DFT results

Task: estimate the DFT (PBEsol) result for TlPbBr3 (space group R3c, #161).
Answer: average volume per atom 37.4 A^3/atom

Task: estimate the HSE06 hybrid DFT result for sodium gallate (space group R-3m, #166) (+1% biaxial strain in the (0001) plane).
Answer: average volume per atom 10.4 A^3/atom
Measurements on unstrained NaGaO2 (Pna21) find a volume of 13.12 Å³/atom (diffraction).

Task: estimate the DFT (PBEsol) result for Cu6Ag2Ge (space group Imm2, #44).
Answer: average volume per atom 13.0 A^3/atom

Task: estimate the rigid-ion Morse (force field) result for rock-salt ZnO (space group Fm-3m) (-0.5% uniaxial strain along [001]).
Answer: average volume per atom 9.0 A^3/atom
As measured, unstrained ZnO (P63mc) has a volume of 11.90 Å³/atom (293 K, diffraction).

Q: What does OFR2 give for Z phase (NbCrN)?
A: The average volume per atom is 11.0 A^3/atom.
When it is measured, the volume is 11.36 Å³/atom (diffraction).

Task: estimate the DFT (PBEsol) result for B2CS (space group I-42d, #122).
Answer: average volume per atom 8.7 A^3/atom

Q: What does DFT (PBEsol) give for AlSiP (space group R3m, #160) (+1.5% biaxial strain in the (11-20) plane)?
A: The average volume per atom is 20.8 A^3/atom.

Task: estimate the MACE-MPA-0 (machine-learned potential) result for PbB2HfS6 (space group R-3, #148).
Answer: average volume per atom 22.0 A^3/atom

Q: What does SOGGA11 give for KAlGeO4 (space group I-4, #82)?
A: The average volume per atom is 17.7 A^3/atom.

Q: What does DFT-LDA give for delafossite silver aluminate (space group R-3m, #166) (-1% biaxial strain in the (0001) plane)?
A: The average volume per atom is 10.5 A^3/atom.
Experimentally, unstrained AgAlO2 (P63/mmc) has a volume of 11.09 Å³/atom (diffraction).

Q: What does DFT (PBEsol) give for LaNiAl2 (space group Cmcm, #63)?
A: The average volume per atom is 19.2 A^3/atom.

Q: What does optB86b-vdW give for Li2RaSiS4 (space group I-42m)?
A: The average volume per atom is 22.6 A^3/atom.

Task: estimate the r2SCAN meta-GGA result for InGaP2 (space group P3m1).
Answer: average volume per atom 23.0 A^3/atom

Task: estimate the PET-MAD-S 1.6 (machine-learned potential) result for PbCdSn2Te3Se (space group Pmmm).
Answer: average volume per atom 30.8 A^3/atom

Q: What does r2SCAN meta-GGA give for BaFe2C2 (space group I4/mmm, #139)?
A: The average volume per atom is 13.8 A^3/atom.

Task: estimate the DFT (PBEsol) result for Nb2RhSi2 (space group P4/mbm, #127).
Answer: average volume per atom 14.7 A^3/atom